With PBEsol, we obtain for PTO [P2₁/m, no. 11] (remark: without LO-TO splitting) a highest zone-center phonon of 798 cm⁻¹. Experimentally, PbTiO3 (tetragonal, P4mm) has a highest zone-centre phonon of 794 cm⁻¹ (single crystal, A1(LO3) mode, Raman).
With PBEsol, we obtain for ordered NaInS₁.₅Se₀.₅ [C2, no. 5] (on the lattice of Ag2In2S3Se) (remark: without LO-TO splitting) a highest zone-center phonon of 355 cm⁻¹.
Calculations on SiGe [Iba2] with r2SCAN (remark: without LO-TO splitting) yield a highest zone-center phonon of 423 cm⁻¹. Experiment gives Si0.5Ge0.5 (diamond-type random alloy, Fd-3m) a highest zone-centre phonon of 490 cm⁻¹ (film, 300 K, Raman scattering).
Calculations on Au₄ScY₃ [P4/mmm, no. 123] with PBEsol (remark: without LO-TO splitting) yield a highest zone-center phonon of 212 cm⁻¹.
With MACE-MPA-0 (machine-learned potential), we obtain for TlK₂AsCl₆ [R3, no. 146] (+1.6% biaxial strain in the (11-20) plane, other dimensions held) (remark: without LO-TO splitting) a highest zone-center phonon of 252 cm⁻¹.
With HSEsol, we obtain for CdPbSrO₂Br₂ [Cm, no. 8] (remark: without LO-TO splitting) a highest zone-center phonon of 528 cm⁻¹.
With LDA, we obtain for ordered In₀.₇₅Ga₀.₂₅As [Pmm2, no. 25] (remark: without LO-TO splitting) a highest zone-center phonon of 250 cm⁻¹.
With PET-OMat-S (machine-learned potential), we obtain for magnesium metagermanate [R32, no. 155] (on the lattice of MgSiO3) (remark: without LO-TO splitting) a highest zone-center phonon of 762 cm⁻¹. Experiment gives unstrained MgGeO3 (R-3) a highest zone-centre phonon of 722 cm⁻¹ (powder, Raman and infrared spectroscopy).
Calculations on WTiS₂Te₂ [P3m1, no. 156] with rVV10 (remark: without LO-TO splitting) yield a highest zone-center phonon of 371 cm⁻¹.
With MACE-MPA-0 (machine-learned potential), we obtain for MgAs₂ [P2₁/m, no. 11] (remark: without LO-TO splitting) a highest zone-center phonon of 206 cm⁻¹.
Calculations on ordered Zr₀.₅Ti₁.₅CS [P3m1, no. 156] with SevenNet-0 (machine-learned potential) (remark: without LO-TO splitting) yield a highest zone-center phonon of 460 cm⁻¹.
Calculations on AlScCO [P6₃mc, no. 186] (+1.6% uniaxial strain along [1-100]) with PBEsol (remark: without LO-TO splitting) yield a highest zone-center phonon of 800 cm⁻¹.